Relaxed structures from a DFT study of Er on B's site in BAs (F-43m)

They can include metastable forms and reference structures, such as a clean host or a free molecule. Learned potentials proposed many of the starting structures, and made any amorphous part.

A periodic cell (As27B26Er), relaxed in r2SCAN with forces of up to 0.24 eV/Å left:
54
Lattice="-7.1767 0 7.1767 0 7.1767 7.1767 -7.1767 7.1767 0" pbc="T T T"
Er -7.217 7.189 0.83
As -3.586 3.591 3.531
As -5.984 5.987 3.555
As -8.364 8.372 3.561
B -2.394 2.402 4.734
B -4.778 4.783 4.732
B -7.173 7.179 4.769
As -6 3.595 5.903
As -8.377 5.977 5.949
As -3.59 6.003 5.904
As -10.759 8.357 5.905
As -8.349 10.767 5.906
As -5.971 8.382 5.95
B -4.75 2.435 7
B -2.422 4.754 7.001
B -7.164 4.788 7.141
B -9.567 7.19 7.142
B -4.781 7.169 7.142
B -7.184 9.571 7.142
As -8.372 3.599 8.322
As -10.754 5.978 8.324
As -5.978 5.984 8.34
As -8.37 8.375 8.34
As -3.594 8.378 8.326
As -10.765 10.768 8.258
As -5.974 10.758 8.324
As -12.648 8.881 8.731
As -8.89 12.634 8.751
B -9.554 4.797 9.542
B -4.784 4.789 9.529
B -7.174 7.179 9.539
B -9.566 9.569 9.527
B -4.794 9.56 9.544
B -7.194 2.459 9.586
B -11.899 7.153 9.583
B -2.45 7.203 9.588
B -7.148 11.899 9.585
As -8.361 5.991 10.744
As -5.987 8.367 10.745
As -10.711 8.363 10.769
As -8.359 10.712 10.77
As -13.166 10.824 10.772
As -10.818 13.171 10.777
B -9.548 7.197 11.944
B -7.193 9.549 11.948
B -11.955 9.577 11.934
B -9.57 11.957 11.936
B -7.154 4.812 11.954
B -4.808 7.16 11.955
As -8.383 8.38 13.12
As -10.763 10.767 13.128
As -13.153 13.16 13.144
B -9.578 9.582 14.301
B -11.946 11.95 14.303

A periodic cell (As27B26Er, charge +2), relaxed in r2SCAN with forces of up to 0.13 eV/Å left:
54
Lattice="-7.1767 0 7.1767 0 7.1767 7.1767 -7.1767 7.1767 0" pbc="T T T"
Er -7.18 7.187 0.881
As -3.587 3.59 3.509
As -6.012 6.014 3.515
As -8.338 8.344 3.517
B -2.381 2.386 4.681
B -4.793 4.796 4.681
B -7.176 7.178 4.755
As -5.99 3.638 5.899
As -3.638 5.996 5.896
As -10.713 8.363 5.897
As -5.983 8.372 5.949
As -8.361 10.72 5.899
As -8.368 5.985 5.95
B -4.706 2.468 6.953
B -2.47 4.712 6.953
B -7.163 4.802 7.146
B -9.553 7.189 7.146
B -4.798 7.169 7.145
B -7.187 9.556 7.146
As -8.368 3.611 8.32
As -10.745 5.985 8.32
As -3.606 8.372 8.321
As -5.983 10.748 8.319
As -5.986 5.991 8.352
As -8.364 8.367 8.352
As -10.763 10.768 8.448
As -12.652 8.881 8.589
As -8.872 12.655 8.585
B -7.143 2.473 9.549
B -9.554 4.801 9.54
B -2.463 7.15 9.549
B -11.887 7.207 9.548
B -4.798 9.557 9.539
B -7.206 11.886 9.547
B -4.824 4.83 9.597
B -7.175 7.179 9.557
B -9.526 9.53 9.597
As -8.367 5.987 10.748
As -5.984 8.371 10.748
As -10.713 8.366 10.816
As -8.361 10.716 10.817
As -13.167 10.822 10.819
As -10.814 13.17 10.817
B -7.185 4.821 11.97
B -9.539 7.169 11.963
B -4.813 7.188 11.965
B -7.167 9.539 11.967
B -11.954 9.579 11.959
B -9.574 11.956 11.96
As -8.375 8.373 13.146
As -10.765 10.767 13.156
As -13.155 13.164 13.152
B -9.572 9.575 14.314
B -11.956 11.96 14.313

A periodic cell (As27B26Er, charge -2), relaxed in r2SCAN with forces of up to 0.39 eV/Å left:
54
Lattice="-7.1767 0 7.1767 0 7.1767 7.1767 -7.1767 7.1767 0" pbc="T T T"
Er -6.445 6.454 0.198
B -2.447 0.059 2.435
B -0.058 2.456 2.441
As -3.615 3.615 3.562
As -6.028 6.026 3.552
As -8.415 8.418 3.583
B -4.719 0.1 4.785
B -2.434 2.433 4.814
B -0.101 4.73 4.798
B -9.554 4.792 4.77
B -4.821 4.821 4.756
B -7.211 7.213 4.776
B -4.793 9.558 4.772
As -6.005 3.616 5.961
As -8.388 6.007 5.969
As -3.615 6.003 5.961
As -10.791 8.427 6.007
As -6.007 8.389 5.969
As -8.427 10.792 6.007
B -4.781 2.487 7.203
B -7.197 4.809 7.178
B -2.485 4.778 7.202
B -9.579 7.218 7.182
B -4.807 7.198 7.177
B -7.22 9.578 7.182
As -10.768 6.015 8.32
As -6.019 10.77 8.316
As -8.393 3.592 8.353
As -5.997 5.998 8.371
As -8.379 8.381 8.37
As -3.589 8.396 8.35
As -10.8 10.799 8.38
As -13.119 8.621 8.484
As -8.607 13.115 8.476
B -4.803 9.599 9.545
B -9.594 4.804 9.551
B -4.812 4.816 9.596
B -11.972 7.236 9.579
B -7.187 7.186 9.593
B -9.582 9.581 9.566
B -7.238 11.972 9.578
As -8.391 5.981 10.761
As -10.756 8.364 10.759
As -5.979 8.393 10.757
As -13.23 10.765 10.766
As -8.361 10.754 10.757
As -10.752 13.23 10.757
B -9.565 7.193 11.963
B -7.191 9.563 11.961
As -12.63 12.639 12.561
As -10.663 10.666 13.125
As -8.254 8.252 13.153
B -9.477 9.481 14.322
B -11.818 11.825 14.322

A periodic cell (As27B26Er, charge +1, atomic moments summing to 0.7 μB), relaxed in r2SCAN with forces of up to 0.15 eV/Å left:
54
Lattice="-7.1767 0 7.1767 0 7.1767 7.1767 -7.1767 7.1767 0" pbc="T T T"
Er -7.187 7.187 0.849
As -3.587 3.591 3.522
As -5.997 6.001 3.537
As -8.352 8.359 3.539
B -2.388 2.394 4.711
B -4.786 4.788 4.71
B -7.175 7.179 4.762
As -5.996 3.614 5.901
As -8.372 5.982 5.949
As -3.611 6 5.9
As -10.739 8.358 5.901
As -5.978 8.377 5.95
As -8.354 10.745 5.903
B -4.728 2.451 6.98
B -2.445 4.734 6.981
B -7.163 4.795 7.143
B -9.561 7.189 7.143
B -4.789 7.169 7.144
B -7.186 9.564 7.144
As -8.37 3.605 8.321
As -10.75 5.982 8.323
As -5.982 5.987 8.346
As -8.368 8.371 8.345
As -3.6 8.375 8.324
As -10.764 10.768 8.345
As -5.98 10.754 8.322
As -12.655 8.877 8.658
As -8.874 12.653 8.666
B -9.555 4.798 9.541
B -7.176 7.179 9.549
B -4.796 9.559 9.542
B -7.171 2.465 9.569
B -4.802 4.807 9.561
B -11.895 7.179 9.568
B -2.455 7.179 9.571
B -9.548 9.552 9.56
B -7.176 11.895 9.57
As -8.366 5.988 10.746
As -5.986 8.369 10.747
As -10.713 8.365 10.792
As -8.36 10.714 10.794
As -13.167 10.822 10.794
As -10.816 13.171 10.795
B -11.955 9.578 11.946
B -9.573 11.957 11.948
B -7.169 4.816 11.96
B -9.543 7.185 11.953
B -4.811 7.173 11.958
B -7.182 9.543 11.958
As -8.378 8.374 13.136
As -10.764 10.767 13.142
As -13.155 13.162 13.145
B -9.575 9.577 14.308
B -11.952 11.956 14.309

A periodic cell (As27B26Er, charge +1, atomic moments summing to 0.8 μB), relaxed in r2SCAN with forces of up to 0.24 eV/Å left:
54
Lattice="-7.1767 0 7.1767 0 7.1767 7.1767 -7.1767 7.1767 0" pbc="T T T"
Er -6.859 6.842 0.761
As -3.595 3.6 3.536
As -8.359 8.37 3.536
As -6.003 6.004 3.58
B -2.39 2.397 4.722
B -4.785 4.788 4.738
B -7.19 7.194 4.773
As -5.996 3.608 5.931
As -3.607 6.001 5.93
As -10.745 8.369 5.913
As -8.362 10.754 5.913
As -8.377 5.988 5.96
As -5.984 8.381 5.961
B -4.72 2.453 7.032
B -2.442 4.729 7.03
B -9.569 7.197 7.147
B -7.196 9.571 7.147
B -7.173 4.799 7.156
B -4.794 7.177 7.157
As -8.383 3.61 8.331
As -10.767 6.004 8.328
As -3.604 8.388 8.333
As -10.759 10.763 8.347
As -6.002 10.768 8.328
As -5.985 5.989 8.353
As -8.375 8.377 8.352
As -12.762 8.837 8.635
As -8.851 12.744 8.662
B -9.575 4.804 9.542
B -7.18 7.182 9.549
B -4.801 9.579 9.545
B -7.198 2.469 9.572
B -4.798 4.801 9.555
B -11.892 7.212 9.607
B -2.457 7.21 9.576
B -9.555 9.555 9.573
B -7.212 11.887 9.612
As -8.378 5.992 10.741
As -5.991 8.381 10.741
As -10.702 8.371 10.822
As -8.371 10.7 10.827
As -13.171 10.796 10.772
As -10.792 13.175 10.774
B -7.184 4.779 11.905
B -4.771 7.194 11.903
B -9.519 7.183 11.994
B -7.181 9.519 11.999
B -11.962 9.579 11.957
B -9.577 11.964 11.959
As -13.085 13.096 12.959
As -8.316 8.311 13.237
As -10.756 10.757 13.15
B -9.562 9.565 14.323
B -11.964 11.967 14.289

A periodic cell (As27B26Er), relaxed in r2SCAN with forces of up to 0.27 eV/Å left:
54
Lattice="-7.1767 0 7.1767 0 7.1767 7.1767 -7.1767 7.1767 0" pbc="T T T"
Er -0.594 0.558 0.609
B -4.689 7.098 2.414
As -3.56 3.542 3.528
As -5.955 5.931 3.533
As -8.334 8.31 3.56
B -4.76 4.735 4.739
B -7.141 7.117 4.748
B -9.546 9.524 4.729
As -5.959 3.539 5.923
As -8.357 5.94 5.934
As -3.563 5.932 5.921
As -10.741 8.326 5.923
As -5.965 8.332 5.935
As -8.348 10.72 5.921
B -4.702 2.404 7.098
B -7.142 4.747 7.119
B -2.427 4.674 7.097
B -9.548 7.139 7.138
B -4.768 7.12 7.118
B -7.162 9.526 7.137
As -8.34 3.557 8.297
As -10.747 5.931 8.316
As -5.962 5.941 8.324
As -8.357 8.334 8.327
As -3.58 8.316 8.301
As -10.755 10.73 8.301
As -5.955 10.723 8.316
As -12.78 8.528 8.534
As -8.566 12.747 8.543
B -9.543 4.734 9.514
B -7.161 7.136 9.522
B -9.551 9.529 9.528
B -4.754 9.525 9.517
B -11.952 11.927 9.534
B -14.276 9.581 9.579
B -7.122 11.842 9.587
B -9.609 14.255 9.586
As -8.351 5.931 10.712
As -10.747 8.313 10.731
As -5.954 8.33 10.706
As -8.333 10.722 10.73
As -13.15 10.782 10.773
As -10.813 13.125 10.779
B -9.597 7.115 11.851
B -11.952 9.532 11.925
B -7.138 9.572 11.851
B -9.556 11.927 11.924
B -14.332 11.975 11.972
B -11.999 14.315 11.974
As -8.536 8.512 12.777
As -10.805 10.781 13.108
As -13.268 13.251 13.221
B -9.604 9.58 14.224
B -12.002 11.978 14.296

A periodic cell (As27B26Er, charge -2), relaxed in r2SCAN with forces of up to 0.31 eV/Å left:
54
Lattice="-7.1767 0 7.1767 0 7.1767 7.1767 -7.1767 7.1767 0" pbc="T T T"
Er -0.746 0.701 0.612
B -4.692 7.1 2.412
As -3.555 3.53 3.507
As -5.937 5.918 3.541
As -8.313 8.304 3.537
B -2.437 7.094 4.682
B -9.537 9.508 4.715
B -4.737 4.723 4.756
B -7.134 7.11 4.752
As -5.946 3.537 5.935
As -8.338 5.936 5.934
As -3.562 5.92 5.928
As -10.74 8.323 5.922
As -5.958 8.318 5.934
As -8.344 10.712 5.92
B -7.13 4.751 7.138
B -9.538 7.132 7.14
B -4.766 7.109 7.132
B -7.156 9.513 7.142
B -11.872 9.569 7.129
B -9.591 11.842 7.125
As -8.307 3.576 8.279
As -10.746 5.926 8.313
As -5.964 5.938 8.324
As -8.347 8.328 8.33
As -3.611 8.298 8.278
As -10.745 10.723 8.326
As -5.95 10.724 8.313
As -12.841 8.461 8.492
As -8.495 12.788 8.505
B -9.54 4.719 9.508
B -7.158 7.135 9.541
B -4.748 9.521 9.516
B -11.945 11.932 9.544
B -9.537 9.518 9.55
B -14.255 9.595 9.591
B -7.119 11.845 9.591
B -9.632 14.239 9.575
As -8.354 5.927 10.701
As -10.756 8.297 10.727
As -5.956 8.334 10.706
As -8.312 10.732 10.735
As -13.151 10.783 10.772
As -10.807 13.132 10.774
B -11.946 9.533 11.932
B -7.123 9.582 11.874
B -9.552 11.927 11.934
B -14.336 11.974 11.971
B -12.001 14.313 11.973
As -8.587 8.56 12.707
As -10.806 10.783 13.108
As -13.298 13.271 13.221
B -9.623 9.586 14.234
B -12.011 11.993 14.292

A periodic cell (As27B26Er, charge +1, atomic moments summing to 0.8 μB), relaxed in r2SCAN with forces of up to 0.35 eV/Å left:
54
Lattice="-7.1767 0 7.1767 0 7.1767 7.1767 -7.1767 7.1767 0" pbc="T T T"
Er -7.515 7.501 0.732
As -3.575 3.549 3.509
As -5.984 5.954 3.508
As -8.341 8.317 3.554
B -2.383 2.36 4.709
B -4.779 4.75 4.697
B -7.152 7.128 4.746
As -5.984 3.569 5.886
As -8.364 5.941 5.928
As -3.598 5.954 5.885
As -10.741 8.328 5.902
As -5.965 8.34 5.928
As -8.351 10.719 5.903
B -4.728 2.419 7.008
B -2.445 4.698 7.007
B -7.15 4.754 7.116
B -9.551 7.147 7.125
B -4.778 7.126 7.115
B -7.171 9.527 7.125
As -8.342 3.557 8.298
As -10.74 5.938 8.304
As -5.97 5.946 8.322
As -8.36 8.336 8.32
As -3.58 8.317 8.298
As -10.761 10.738 8.317
As -5.962 10.716 8.303
As -12.683 8.741 8.626
As -8.751 12.668 8.607
B -9.546 4.744 9.514
B -4.79 4.768 9.543
B -11.887 7.114 9.548
B -7.166 7.142 9.517
B -9.548 9.522 9.525
B -4.768 9.522 9.512
B -7.145 11.855 9.546
B -14.309 9.614 9.584
B -9.632 14.287 9.58
As -8.354 5.941 10.708
As -10.731 8.325 10.743
As -5.965 8.33 10.708
As -8.35 10.704 10.741
As -13.152 10.802 10.797
As -10.821 13.129 10.794
B -9.576 7.128 11.869
B -11.942 9.541 11.929
B -7.158 9.546 11.871
B -9.563 11.917 11.926
B -7.164 4.808 11.971
B -4.827 7.142 11.967
As -8.444 8.412 12.915
As -10.771 10.749 13.128
As -13.215 13.2 13.212
B -9.56 9.535 14.259
B -11.967 11.944 14.297

A periodic cell (As64B63Er), relaxed in r2SCAN with forces of up to 0.17 eV/Å left:
128
Lattice="-9.5689 0 9.5689 0 9.5689 9.5689 -9.5689 9.5689 0" pbc="T T T"
B -7.228 7.228 0.007
Er -0.627 0.605 0.637
B -4.773 2.386 2.387
B -2.386 4.771 2.387
B -4.774 7.17 2.394
B -9.546 7.071 2.487
B -7.069 9.55 2.485
As -3.58 3.581 3.581
As -5.975 5.975 3.586
As -8.363 8.366 3.598
As -10.737 10.742 3.603
B -9.564 4.782 4.789
B -4.778 4.776 4.78
B -11.966 7.171 4.804
B -7.17 7.167 4.79
B -2.392 7.17 4.776
B -14.389 9.567 4.822
B -9.552 9.551 4.802
B -4.786 9.562 4.789
B -11.955 11.955 4.775
B -7.171 11.964 4.804
B -9.568 14.386 4.822
As -5.975 3.585 5.976
As -8.37 5.98 5.982
As -3.585 5.975 5.977
As -10.766 8.37 5.992
As -5.98 8.371 5.982
As -13.154 10.763 5.979
As -8.369 10.767 5.992
As -10.761 13.156 5.981
B -2.482 9.553 7.07
B -7.229 0.007 7.23
B -11.968 4.801 7.173
B -7.17 4.786 7.173
B -14.377 7.192 7.195
B -9.565 7.175 7.18
B -4.788 7.167 7.173
B -0.006 7.227 7.229
B -11.96 9.569 7.183
B -7.177 9.562 7.18
B -14.342 11.96 7.173
B -9.57 11.96 7.184
B -4.802 11.965 7.172
B -11.962 14.342 7.174
B -7.193 14.377 7.195
As -8.365 3.594 8.365
As -10.767 5.989 8.372
As -5.981 5.98 8.372
As -13.163 8.382 8.381
As -8.374 8.374 8.376
As -3.595 8.366 8.364
As -15.541 10.774 8.369
As -10.767 10.768 8.378
As -5.99 10.768 8.371
As -13.157 13.157 8.375
As -8.38 13.166 8.381
As -10.772 15.543 8.369
B -2.484 7.072 9.548
B -7.075 2.478 9.554
B -9.553 4.794 9.555
B -4.786 4.781 9.566
B -11.961 7.18 9.571
B -7.178 7.175 9.567
B -14.354 9.576 9.578
B -9.57 9.568 9.572
B -4.799 9.551 9.555
B -11.963 11.961 9.574
B -7.182 11.96 9.571
B -9.578 14.354 9.579
B -4.82 14.386 9.568
As -10.741 3.595 10.741
As -3.599 10.743 10.738
As -13.155 5.979 10.762
As -8.371 5.989 10.768
As -15.54 8.37 10.774
As -10.767 8.377 10.768
As -5.99 8.37 10.768
As -13.158 10.771 10.771
As -8.377 10.768 10.768
As -15.51 13.207 10.765
As -10.771 13.158 10.772
As -5.979 13.156 10.762
As -13.21 15.507 10.761
As -8.368 15.542 10.773
As -17.557 10.971 10.976
As -10.982 17.547 10.984
B -7.172 4.801 11.97
B -9.57 7.18 11.962
B -4.802 7.171 11.969
B -11.963 9.57 11.965
B -7.181 9.569 11.962
B -19.053 12.011 12.017
B -14.35 11.965 11.971
B -9.572 11.961 11.964
B -11.967 14.349 11.969
B -7.172 14.342 11.963
B -12.014 19.062 12.017
As -10.761 5.979 13.155
As -13.158 8.373 13.159
As -8.38 8.382 13.164
As -15.507 10.761 13.211
As -10.771 10.771 13.159
As -5.978 10.763 13.155
As -17.931 13.21 13.211
As -13.165 13.166 13.165
As -8.373 13.157 13.158
As -10.759 15.506 13.212
As -15.565 15.567 13.179
As -13.211 17.934 13.213
B -7.171 11.96 14.344
B -7.194 7.192 14.378
B -9.576 9.576 14.355
B -11.969 11.966 14.351
B -14.363 14.363 14.365
As -10.773 8.37 15.54
As -13.209 10.762 15.508
As -8.368 10.775 15.541
As -10.764 13.207 15.511
As -15.565 13.18 15.566
As -17.964 15.593 15.59
As -13.178 15.567 15.566
As -15.592 17.964 15.592
B -9.555 12.047 16.643
As -10.973 10.971 17.557
As -13.209 13.209 17.931
As -15.59 15.593 17.965
As -18.058 18.062 18.057
B -12.014 12.012 19.051

A periodic cell (As64B63Er, charge +2), relaxed in r2SCAN with forces of up to 0.19 eV/Å left:
128
Lattice="-9.5689 0 9.5689 0 9.5689 9.5689 -9.5689 9.5689 0" pbc="T T T"
B -4.785 4.784 0.009
Er -9.557 9.568 0.811
As -3.589 3.59 3.57
As -5.977 5.978 3.571
As -8.392 8.391 3.588
As -10.738 10.744 3.578
B -4.805 0.015 4.807
B -2.389 2.394 4.755
B -9.554 4.758 4.812
B -4.784 4.781 4.773
B -0.013 4.814 4.821
B -11.967 7.17 4.81
B -7.171 7.171 4.759
B -2.388 7.181 4.791
B -9.566 9.569 4.799
B -4.756 9.555 4.819
B -7.169 11.971 4.808
As -5.979 3.589 5.966
As -8.374 5.995 5.97
As -3.591 5.977 5.967
As -10.766 8.373 5.992
As -5.992 8.375 5.973
As -13.139 10.765 5.967
As -8.37 10.77 5.991
As -10.766 13.146 5.975
B -4.764 2.396 7.147
B -7.166 0.002 7.168
B -9.568 2.401 7.175
B -11.958 4.783 7.192
B -7.17 4.801 7.151
B -2.404 4.765 7.156
B -14.357 7.179 7.194
B -9.565 7.18 7.178
B -4.8 7.167 7.154
B -11.958 9.572 7.178
B -7.18 9.566 7.179
B -2.393 9.57 7.182
B -9.572 11.959 7.179
B -4.781 11.96 7.193
B -7.179 14.358 7.193
B -9.57 16.745 7.182
As -8.375 3.629 8.341
As -3.628 8.374 8.346
As -15.512 10.767 8.338
As -10.771 15.512 8.348
As -10.764 5.99 8.375
As -5.994 5.991 8.362
As -13.151 8.376 8.376
As -8.376 8.377 8.374
As -10.762 10.763 8.374
As -5.989 10.766 8.377
As -13.151 13.143 8.362
As -8.375 13.152 8.376
B -7.054 2.514 9.445
B -4.786 4.785 9.518
B -2.522 7.054 9.46
B -9.558 4.801 9.568
B -11.956 7.183 9.575
B -7.182 7.181 9.57
B -14.341 9.58 9.567
B -9.57 9.569 9.575
B -4.8 9.559 9.568
B -11.958 11.956 9.57
B -7.184 11.956 9.576
B -9.581 14.34 9.569
As -3.608 10.765 10.75
As -10.761 3.608 10.753
As -13.152 5.985 10.764
As -8.374 5.995 10.771
As -15.53 8.376 10.756
As -10.763 8.376 10.772
As -5.995 8.375 10.77
As -13.145 10.763 10.77
As -8.377 10.764 10.772
As -10.766 13.145 10.77
As -15.488 13.219 10.792
As -5.985 13.155 10.763
As -13.24 15.471 10.797
As -8.378 15.531 10.754
As -11.257 17.448 11.044
As -17.442 11.262 11.053
B -9.53 2.471 11.987
B -11.953 4.792 11.966
B -7.181 4.812 11.979
B -14.343 7.181 11.967
B -9.569 7.184 11.971
B -4.816 7.176 11.976
B -2.446 9.547 11.974
B -16.67 9.594 11.991
B -11.955 9.569 11.972
B -7.185 9.568 11.969
B -14.325 11.957 11.976
B -9.572 11.954 11.971
B -4.792 11.954 11.963
B -11.964 14.324 11.977
B -7.183 14.345 11.965
B -9.593 16.684 11.987
As -10.765 5.991 13.164
As -13.148 8.374 13.164
As -8.378 8.378 13.169
As -15.492 10.773 13.226
As -10.763 10.761 13.17
As -5.99 10.764 13.161
As -13.152 13.147 13.188
As -8.373 13.148 13.162
As -17.936 13.223 13.234
As -10.779 15.491 13.226
As -15.563 15.558 13.19
As -13.213 17.926 13.222
B -7.19 7.186 14.372
B -9.57 9.569 14.366
B -11.952 11.95 14.377
B -7.181 11.956 14.358
B -14.354 14.356 14.369
As -10.765 8.376 15.563
As -13.154 10.76 15.571
As -8.376 10.765 15.559
As -15.545 13.164 15.575
As -10.764 13.156 15.565
As -13.164 15.546 15.577
As -17.948 15.557 15.574
As -15.552 17.94 15.562
As -10.792 10.807 17.921
As -17.895 17.911 17.916
As -13.168 13.17 17.956
As -15.539 15.538 17.961
B -11.977 11.98 19.127
B -16.727 16.728 19.133

A periodic cell (As64B63Er, charge +1, atomic moments summing to 0.8 μB), relaxed in r2SCAN with forces of up to 0.12 eV/Å left:
128
Lattice="-9.5689 0 9.5689 0 9.5689 9.5689 -9.5689 9.5689 0" pbc="T T T"
B -2.354 2.359 0.008
B -4.759 4.759 0.003
Er -9.04 8.94 0.557
B -4.8 2.41 2.393
B -7.186 4.804 2.389
B -4.804 7.191 2.387
B -2.494 0.058 2.483
As -3.6 3.605 3.586
As -5.996 6 3.582
As -8.406 8.405 3.598
As -10.771 10.793 3.602
B -4.79 0.029 4.786
B -7.18 2.41 4.774
B -2.405 2.412 4.789
B -9.573 4.755 4.819
B -4.796 4.8 4.778
B -0.017 4.793 4.785
B -11.972 7.177 4.807
B -7.191 7.19 4.774
B -9.59 9.592 4.799
B -4.768 9.577 4.807
B -7.179 11.974 4.794
As -5.989 3.607 5.974
As -8.385 5.991 5.978
As -3.602 5.995 5.975
As -10.776 8.381 5.99
As -5.991 8.386 5.976
As -13.161 10.78 5.981
As -8.377 10.779 5.986
As -10.774 13.169 5.98
B -7.088 0.055 7.073
B -9.57 2.356 7.223
B -4.783 2.413 7.167
B -11.951 4.771 7.196
B -7.184 4.804 7.169
B -2.405 4.793 7.168
B -14.339 7.176 7.176
B -9.573 7.188 7.18
B -4.803 7.184 7.171
B -11.967 9.583 7.178
B -7.186 9.576 7.179
B -2.364 9.575 7.212
B -9.58 11.969 7.175
B -4.769 11.954 7.19
B -7.176 14.342 7.169
As -8.377 3.611 8.366
As -10.766 5.989 8.377
As -5.991 5.99 8.371
As -13.156 8.383 8.37
As -8.379 8.381 8.377
As -3.611 8.381 8.365
As -15.542 10.792 8.366
As -10.77 10.774 8.374
As -5.985 10.77 8.375
As -13.163 13.169 8.367
As -8.379 13.157 8.367
As -10.776 15.552 8.366
B -2.498 7.109 9.542
B -7.101 2.507 9.551
B -9.569 4.8 9.574
B -4.792 4.789 9.556
B -11.964 7.188 9.57
B -7.183 7.184 9.57
B -14.348 9.593 9.554
B -9.575 9.577 9.571
B -4.796 9.572 9.575
B -11.969 11.97 9.562
B -7.185 11.966 9.569
B -9.59 14.348 9.555
As -15.55 8.405 10.74
As -8.403 15.542 10.743
As -10.775 3.612 10.768
As -13.167 5.996 10.76
As -8.376 5.993 10.77
As -10.77 8.382 10.768
As -5.991 8.379 10.768
As -13.157 10.779 10.765
As -8.38 10.773 10.766
As -3.61 10.783 10.767
As -15.508 13.208 10.767
As -10.778 13.156 10.765
As -5.992 13.167 10.761
As -13.214 15.5 10.765
As -17.77 11.129 10.932
As -11.201 17.693 11.048
B -9.583 2.504 12.036
B -11.976 4.803 11.958
B -7.178 4.8 11.966
B -9.575 7.184 11.963
B -4.8 7.179 11.964
B -11.967 9.578 11.96
B -7.182 9.578 11.961
B -16.723 9.653 11.991
B -14.348 11.972 11.966
B -9.576 11.968 11.96
B -11.977 14.34 11.968
B -9.644 16.697 12.026
As -10.775 5.99 13.153
As -13.167 8.385 13.153
As -8.378 8.383 13.152
As -15.52 10.779 13.194
As -10.768 10.771 13.159
As -5.989 10.777 13.154
As -13.153 13.144 13.178
As -17.949 13.209 13.204
As -8.382 13.167 13.153
As -10.789 15.493 13.218
As -15.553 15.552 13.163
As -13.211 17.944 13.211
B -11.974 7.183 14.343
B -7.183 7.183 14.344
B -9.57 9.574 14.35
B -11.954 11.952 14.378
B -14.352 14.354 14.358
As -10.78 8.381 15.534
As -8.376 10.784 15.535
As -17.947 15.504 15.504
As -15.5 17.941 15.503
As -13.136 10.75 15.579
As -15.536 13.148 15.558
As -10.754 13.127 15.59
As -13.15 15.533 15.565
B -9.595 7.114 16.647
As -17.685 17.723 17.528
As -15.503 15.5 17.93
As -10.677 10.662 18.04
As -13.127 13.128 17.961
B -16.696 16.705 19.071

A periodic cell (As27B26Er, charge +2), relaxed in HSE06:
54
Lattice="-7.1767 0 7.1767 0 7.1767 7.1767 -7.1767 7.1767 0" pbc="T T T"
Er -7.178 7.184 0.898
As -3.587 3.591 3.511
As -6.014 6.016 3.519
As -8.338 8.343 3.521
B -2.381 2.387 4.684
B -4.794 4.795 4.684
B -7.175 7.179 4.76
As -5.993 3.639 5.898
As -8.369 5.984 5.947
As -3.641 5.998 5.895
As -10.71 8.36 5.895
As -5.982 8.374 5.947
As -8.358 10.719 5.898
B -4.702 2.472 6.952
B -2.474 4.709 6.953
B -7.165 4.802 7.147
B -9.553 7.187 7.147
B -4.798 7.171 7.147
B -7.186 9.556 7.147
As -8.368 3.609 8.318
As -10.747 5.986 8.32
As -5.989 5.994 8.348
As -8.363 8.365 8.348
As -3.604 8.373 8.319
As -5.983 10.75 8.318
As -10.764 10.768 8.459
As -12.641 8.893 8.591
As -8.886 12.642 8.589
B -9.555 4.798 9.538
B -11.889 7.209 9.549
B -4.795 9.56 9.538
B -7.209 11.886 9.549
B -7.142 2.473 9.551
B -4.827 4.832 9.599
B -2.463 7.149 9.55
B -7.176 7.179 9.557
B -9.524 9.527 9.599
As -8.368 5.986 10.742
As -5.982 8.372 10.742
As -10.716 8.365 10.814
As -8.359 10.716 10.815
As -13.168 10.82 10.817
As -10.812 13.17 10.814
B -7.186 4.821 11.968
B -9.541 7.167 11.961
B -4.811 7.191 11.962
B -7.165 9.538 11.966
B -11.953 9.58 11.96
B -9.574 11.955 11.96
As -8.377 8.372 13.139
As -13.152 13.164 13.143
As -10.763 10.768 13.158
B -9.57 9.573 14.312
B -11.957 11.962 14.312

A periodic cell (As27B26Er, charge +1, net moment 1 μB), relaxed in HSE06:
54
Lattice="-7.1767 0 7.1767 0 7.1767 7.1767 -7.1767 7.1767 0" pbc="T T T"
Er -7.184 7.185 0.85
As -3.587 3.591 3.525
As -5.998 6 3.544
As -8.353 8.358 3.546
B -2.389 2.396 4.717
B -4.785 4.787 4.717
B -7.175 7.179 4.767
As -5.998 3.613 5.905
As -8.374 5.98 5.947
As -3.612 6.001 5.903
As -10.739 8.358 5.904
As -5.976 8.378 5.947
As -8.352 10.746 5.905
B -4.729 2.451 6.99
B -2.445 4.733 6.989
B -7.167 4.794 7.144
B -9.562 7.187 7.145
B -4.789 7.171 7.144
B -7.184 9.564 7.145
As -8.371 3.602 8.322
As -10.752 5.982 8.323
As -5.983 5.988 8.34
As -8.367 8.37 8.34
As -3.598 8.375 8.323
As -10.764 10.768 8.34
As -5.979 10.756 8.321
As -12.645 8.888 8.678
As -8.885 12.642 8.682
B -9.557 4.796 9.54
B -7.175 7.179 9.545
B -4.793 9.562 9.54
B -7.172 2.465 9.576
B -4.803 4.807 9.557
B -11.895 7.178 9.573
B -2.456 7.179 9.575
B -9.549 9.551 9.556
B -7.177 11.893 9.574
As -8.365 5.988 10.738
As -5.985 8.37 10.738
As -10.713 8.365 10.789
As -8.36 10.713 10.79
As -13.167 10.822 10.791
As -10.816 13.17 10.791
B -9.545 7.181 11.949
B -11.954 9.578 11.946
B -9.573 11.957 11.946
B -7.171 4.815 11.956
B -4.807 7.178 11.952
B -7.179 9.545 11.954
As -8.383 8.378 13.121
As -10.764 10.768 13.142
As -13.147 13.159 13.127
B -9.573 9.577 14.305
B -11.954 11.958 14.306
